{"formula": "(112̄0) ordered AlAs₀.₅Sb₀.₅ surface", "sg": "P3m1, No. 156", "case": "12.5 Å film", "xc": "PBEsol", "calculated direct gap Eg,dir [eV]": 1.093}
{"formula": "(010) ScCu₃In₂O₆ surface", "sg": "C2/m, No. 12", "case": "9.8 Å film", "xc": "PBE+U", "calculated direct gap Eg,dir [eV]": 0.809}
{"formula": "ZrO2", "sg": "Pnma", "case": "(001) surface, 9.7 Å film", "xc": "PBEsol", "calculated direct gap Eg,dir [eV]": 4.015, "experimental value": "bulk ZrO2 (monoclinic, P21/c): smallest direct gap 5.3 eV (electron energy loss spectroscopy)"}
{"formula": "Al4P2AsSb", "sg": "R3m", "xc": "HSE06", "calculated direct gap Eg,dir [eV]": 1.446}
{"formula": "Al2CTe", "sg": "R3m", "case": "(11-20) surface, 5.4 Å film", "xc": "HSE06", "remark": "doubtful: the step to a band edge, which was taken from another method's bands, may not hold here", "calculated direct gap Eg,dir [eV]": 0.838}
{"formula": "LaSO", "sg": "Cmce, No. 64", "xc": "HSE06@PBE", "calculated direct gap Eg,dir [eV]": 3.115}
{"formula": "InGaAlAs₃", "case": "(101̄0)-oriented film, about 7 Å thick (on the ordered crystal's own axes), with P for the outermost As", "xc": "PBEsol", "calculated direct gap Eg,dir [eV]": 1.159}
{"formula": "(110) cubic aluminum antimonide surface", "case": "11.0 Å film", "xc": "PBEsol+D3", "calculated direct gap Eg,dir [eV]": 1.162, "experimental value": "AlSb (F-43m): smallest direct gap 2.22 eV (single crystal, 300 K, p-type, electroreflectance)"}
{"formula": "β-GaSe", "sg": "P63/mmc", "case": "sheet, 1 layer", "xc": "LDA", "calculated direct gap Eg,dir [eV]": 2.214, "experimental value": "bulk GaSe (P63/mmc): smallest direct gap 1.97 eV (powder, diffuse reflectance)"}
{"formula": "hafnium oxide (HfO₂)", "sg": "Pca2₁, No. 29", "xc": "HSE03", "calculated direct gap Eg,dir [eV]": 5.868, "experimental value": "HfO2 (monoclinic, P21/c): smallest direct gap 5.61 eV (powder, 300 K, diffuse reflectance)"}
{"formula": "HfTiGe2Te8", "sg": "Cm", "xc": "GLLB-SC", "calculated direct gap Eg,dir [eV]": 0.545}
{"formula": "ordered MoS₀.₅Se₁.₅", "sg": "P2₁/m, No. 11", "case": "two-dimensional structure, 2 layers", "xc": "vdW-DF", "calculated direct gap Eg,dir [eV]": 1.419}
{"formula": "(112̄0) Cd₂Zn₂S₃Te surface", "sg": "P3m1, No. 156", "case": "10.1 Å film", "xc": "PBE0+D3(BJ)", "calculated direct gap Eg,dir [eV]": 2.736}
{"formula": "thenardite (sodium sulfate)", "case": "(010) face, 9.5 Å film", "xc": "LDA", "calculated direct gap Eg,dir [eV]": 4.722}
{"formula": "(010) CdHg₂Zn₃Se₆ surface", "sg": "Cm, No. 8", "case": "19.0 Å film", "xc": "GLLB-SC", "calculated direct gap Eg,dir [eV]": 1.371}
{"formula": "(100) α-cadmium sulfate surface", "case": "16.3 Å film", "xc": "r2SCANh+D4", "calculated direct gap Eg,dir [eV]": 5.040}
{"formula": "SnBiSbTe₄", "sg": "R3m, No. 160", "case": "two-dimensional structure, 1 layer", "xc": "HSEsol", "calculated direct gap Eg,dir [eV]": 1.069}
{"formula": "(0001) α-quartz silica surface", "case": "5.5 Å film", "xc": "HSE06+D3(BJ)", "calculated direct gap Eg,dir [eV]": 5.279, "experimental value": "bulk SiO2 (P42/mnm): optical gap 8.75 eV (single crystal, 290 K, optical absorption threshold)"}
{"formula": "Cs2TeI6", "sg": "Fm-3m", "xc": "PBEsol", "calculated direct gap Eg,dir [eV]": 1.500}
{"formula": "KAgO2", "sg": "P21/c", "case": "(010) surface, 5.6 Å film", "xc": "HSE06@PBE", "remark": "doubtful: the step to a band edge, which was taken from another method's bands, may not hold here", "calculated direct gap Eg,dir [eV]": 1.328}
{"formula": "(112̄0) AlB₂P₂Sb surface", "sg": "P3m1, No. 156", "case": "7.2 Å film", "xc": "HSE06@PBE", "calculated direct gap Eg,dir [eV]": 1.324}
{"formula": "half-Heusler titanium cobalt antimonide", "xc": "WC", "calculated direct gap Eg,dir [eV]": 1.772}
{"formula": "(010) Li₂GaAlO₄ surface", "sg": "C2/m, No. 12", "case": "7.2 Å film", "xc": "PBEsol+D3(BJ)", "calculated direct gap Eg,dir [eV]": 2.553}
{"formula": "corundum-type gallium oxide", "xc": "PBE", "calculated direct gap Eg,dir [eV]": 2.984, "experimental value": "smallest direct gap 5.3 eV (α (corundum))"}
{"formula": "(100) HgGeSe₂ surface", "sg": "Pmn2₁, No. 31", "case": "9.8 Å film", "xc": "PW91", "calculated direct gap Eg,dir [eV]": 0.565}
{"formula": "rutile germanium dioxide", "xc": "HSE06@PBE", "calculated direct gap Eg,dir [eV]": 3.415, "experimental value": "band gap 4.6 eV (rutile, single crystal, spectroscopic ellipsometry)"}
{"formula": "(100) Ga₃NAs₂ surface", "sg": "Imm2, No. 44", "case": "7.5 Å film", "xc": "r2SCAN+D4", "calculated direct gap Eg,dir [eV]": 1.647}
{"formula": "(112̄0) ordered SnSe₀.₅Te₀.₅ surface", "sg": "R3̄m, No. 166", "case": "4.3 Å film", "xc": "LAK", "calculated direct gap Eg,dir [eV]": 1.453}
{"formula": "(010) AlB₃N₃P surface", "sg": "Cm, No. 8", "case": "5.6 Å film", "xc": "HSE06@PBE", "calculated direct gap Eg,dir [eV]": 2.970}
{"formula": "Li₄AgCl₅", "sg": "I4/mmm, No. 139", "xc": "PBE", "calculated direct gap Eg,dir [eV]": 3.804}
{"formula": "(100) BaZnPF surface", "sg": "P4/nmm, No. 129", "case": "4.2 Å film", "xc": "HSE06@PBE", "calculated direct gap Eg,dir [eV]": 1.943}
{"formula": "zinc blende aluminum phosphide", "xc": "HSE06@PBE", "calculated direct gap Eg,dir [eV]": 4.165, "experimental value": "smallest direct gap 3.6 eV (298 K)"}